Calculations on hexagonal FeGe with BEEF-vdW yield a length of lattice vector a of 4.992 angstrom and a c lattice constant of 4.104 angstrom. In experiments on it, a = 4.998, c = 4.051 Å (single crystal, 293 K, single-crystal X-ray diffraction).
Calculations on zinc-blende ZnS [F4̄3m] with BLYP (remark: of the electrons alone, at long wavelengths) yield an index of refraction (n) of 2.45 and a birefringence magnitude of 0.000. Experimentally, it has a refractive index of 2.368 (β, cubic, single crystal, at 589 nm). Experimentally, ZnS (wurtzite, P63mc) has a size of the birefringence of 0.02.
Calculations on rock-salt AgCl [Fm-3m] with r2SCAN0 yield a formation enthalpy of -0.8 eV/atom. Measurements on AgCl (Fm-3m) find a formation enthalpy of -127 kJ/mol (cubic, 298 K).
Calculations on delta-Ni₂Si with r²SCAN yield a formation enthalpy of -0.5 eV/atom. In the lab, Ni2Si (Pnma) shows a formation enthalpy of -33.5 kcal/mol, or -0.484 eV/atom (298 K, listed as formation energy).
With r²SCAN, we obtain for CdI2-type TiCl2 [P-3m1] (remark: it relaxed far from the starting structure) a spin magnetic moment μ_S on the titanium atom of 1.48 μ_B.
Calculations on bytízite (Cu₃SbSe₃) with r2SCAN+rVV10 yield a length of lattice vector a of 7.978 angstrom, a unit-cell parameter b of 10.572 angstrom and a c lattice constant of 6.745 angstrom. In the lab, Cu3SbSe3 (Pnma) shows a = 7.987, b = 10.614, c = 6.837 Å (diffraction, on the paper's own axes).
Calculations on tetradymite-type Sb₂Te₂Se [R3̄m] with LAK yield a longitudinal sound velocity of 2.82 km/s, a shear sound velocity of 1.54 km/s and a Θ_D of 148 K.
Calculations on K₂Au₂SnS₄ [P1̄] with PBE yield a length of lattice vector a of 7.496 angstrom, a unit-cell parameter b of 8.466 angstrom, a c lattice constant of 9.527 angstrom, an interaxial angle alpha of 71.13 °, an angle β between lattice vectors a and c of 81.99 ° and a unit-cell parameter γ of 68.06 °.
Calculations on Tl₂SnS₃ [C2/m] with vdW-DF2 yield a calculated band gap of 0.8 eV. As measured, it has a band gap of 1.44 eV (indirect).
Calculations on cubic BaZrO₃ with revPBE yield a calculated band gap of 3.2 eV. Experimentally, BaZrO3 (Pm-3m) has a band gap of 5.3 eV (cubic perovskite).
With PBEsol, harmonic, on the crystal relaxed again in that, we obtain for anatase TiO₂ [I4₁/amd] (remark: without LO-TO splitting) a highest phonon wavenumber at q = 0 (without LO–TO splitting) of 618 cm⁻¹. Experimentally, it has a highest zone-centre phonon of 639 cm⁻¹ (anatase, powder, Raman).
Calculations on bcc Cr with SCAN yield a length of lattice vector a of 2.925 angstrom. Experimentally, it has a = 2.885 Å (annealed, X-ray diffraction).
With optB86b-vdW, we obtain for Bi₂Ge₃O₉ [P6₃/m] an average volume per atom of 15 Å³/atom. Measurements on Bi2Ge3O9 (P63/m) find a volume of 14.86 Å³/atom (diffraction).
Calculations on Pt₂B [P6₃/mmc] with r²SCAN yield a total magnetic moment per atom of 0.0 μB/atom.
With revTPSS, we obtain for rock-salt SrTe [Fm3̄m] a calculated band gap of 1.8 eV. Experiment gives SrTe (Fm-3m) a smallest direct gap of 3.6 eV (optical spectroscopy).
With LAK, we obtain for SeCl₄ [C2/c] a calculated band gap of 3.1 eV.
Calculations on zinc-blende InAs [F4̄3m] (on the r2SCAN+rVV10 structure) with HSE06 yield a calculated band gap of 0.4 eV. When it is measured, the band gap is 0.36 eV (zinc blende).
With optB88-vdW, we obtain for ZrCl₃ [P6₃/mcm] an average volume per atom of 26 Å³/atom. Experiment gives ZrCl3 (C2/m) a volume of 40.84 Å³/atom (diffraction).
Calculations on Cd₂SnO₄ [Pbam] with PBE+D3 yield an average volume per atom of 13 Å³/atom. Experimentally, it has a volume of 12.51 Å³/atom (diffraction).
Calculations on K2B4O7 [P-1] with r2SCANh yield a calculated band gap of 6.4 eV.
Calculations on Zn2In2S5 [R3m] with rVV10 yield an average volume per atom of 23 Å³/atom. In experiments on it, the volume is 22.00 Å³/atom (diffraction).
With r²SCAN, we obtain for Tl₂Hg₃Te₄ [C2/c] an average volume per atom of 34 Å³/atom. Experimentally, it has a volume of 31.42 Å³/atom (293 K, diffraction).
With rVV10, we obtain for chalcopyrite CuInSe₂ [I4̄2d] a formation enthalpy of -0.4 eV/atom. Experimentally, it has a formation enthalpy of -200 kJ/mol, or -0.52 eV/atom.
Calculations on Li₂PbGeS₄ [I4̄2m] with optB86b-vdW yield an average volume per atom of 21 Å³/atom.